Calculated properties

## Cs2UO2Cl4 (C2/m)
r2SCAN meta-GGA results
B0: 15 GPa

## CeMgNi4 (F-43m)
r2SCAN meta-GGA results
average volume change per H atom added: 4.0 Å³

## Sc2ClF5 (P2/m)
r2SCAN+rVV10 results
ΔHf: -4.0 eV/atom

## Li3AlB2C2 (P3m1)
r2SCAN meta-GGA results
elastic shear modulus: 85 GPa
modulus of elasticity in tension: 205 GPa

## Mn7Cu2Bi8 (P-3m1), transition: Curie
PBE linear response, Monte Carlo results
Curie temperature from linear-response exchange parameters: 574 K

## Cd3Hf2O7 (Cmc21)
an optimally tuned hybrid (PBE-based, with a spin-orbit correction) results
offset of the lowest direct gap above the band gap, calculated with the optimally tuned hybrid: 0.00 eV

## BaRu2O6 (Fm-3m)
a test of r2SCAN+rVV10's magnetic order (no splitting calculated) results
average altermagnetic splitting ⟨ΔE⟩ from HSE06: 0.000 eV

## dhcp Co
DFT (PBE) results
ρ: 8.99 g cm⁻³
decomposition energy (negative if stable): 5 meV/atom
cohesion energy: 5.02 eV/atom
D(EF): 0.88 per eV per atom
measured: Co (hcp, P63/mmc): cohesive energy 102 kcal/mol, or 4.42 eV per atom (heat of sublimation); Co (α, hcp, P63/mmc): density 8.9 g/cm³ (293 K)

## Cs2Cr3ThO12 (R32)
r2SCAN meta-GGA results
ΔHf: -2.3 eV/atom

## InTe (Fm-3m)
r2SCAN+rVV10 results
ρ: 6.77 g cm⁻³
decomposition energy (negative if stable): 46 meV/atom
D(EF): 0.48 per eV per atom
measured: InTe (tetragonal, I4/mcm): density 6.29 g/cm³

## KSi2As3 (C2/m)
r2SCAN meta-GGA results
ΔHf: -0.3 eV/atom

## BaSrScZr2N5 (Imm2)
r2SCAN meta-GGA results
ρ: 5.20 g cm⁻³
cohesion energy: 5.74 eV/atom
D(EF): 0.19 per eV per atom

## ZrAuGa (F-43m)
HSE06 hybrid DFT results
magnetic moment: 0.0 Bohr magnetons per atom

## GdLu3S6 (R3)
DFT (PBE) results
volume per atom: 25 Å3/atom
measured: GdLu3S6 (P21/m): volume 22.55 Å³/atom (diffraction)

## K2Pt3Si2S8 (C2/m)
HSE06 hybrid DFT results
calculated Eg (direct): 3.10 eV

## Rb2TeS2 (Pmmn)
HSE06 hybrid DFT results
calculated energy band gap: 1.9 eV

## LaY3Be2O8 (P-1)
r2SCAN meta-GGA results
volume per atom: 11 Å3/atom

## Li3PO4 (P63mc)
r2SCAN meta-GGA results
ΔHf: -2.6 eV/atom
measured: Li3PO4 (phase not stated): formation enthalpy -2095.8 kJ/mol, or -2.7152 eV/atom (298.15 K)

## KBe4AsSe3 (Amm2)
r2SCAN meta-GGA results
ΔHf: -0.8 eV/atom

## Au3NbTe4 (P-42m)
HSE06 hybrid DFT results
calculated energy band gap: 0.4 eV

## parkerite-type Ni3Bi2S2
DFT (PBE) results
ΔHf: -0.3 eV/atom

## Li4Ge7O16 (P2/m)
r2SCAN meta-GGA results
ρ: 4.89 g cm⁻³
cohesion energy: 4.82 eV/atom

## Co2NiPt (P42/mmc)
r2SCAN meta-GGA results
highest magnetic moment on any atom: 2.15 μ_B
magnetisation μ0M: 1.26 T
spin polarization ratio at the Fermi energy (absolute value): 60 %
energy of the lowest non-ferromagnetic order relative to the ferromagnetic state: 162.6 meV per magnetic atom

## UGeSe (I4/mmm)
r2SCAN meta-GGA results
ρ: 9.52 g cm⁻³
decomposition energy (negative if stable): 6 meV/atom
cohesion energy: 5.03 eV/atom
D(EF): 0.86 per eV per atom
measured: UGeSe (tetragonal, P4/nmm): density 9.86 g/cm³ (calculated from X-ray lattice parameters)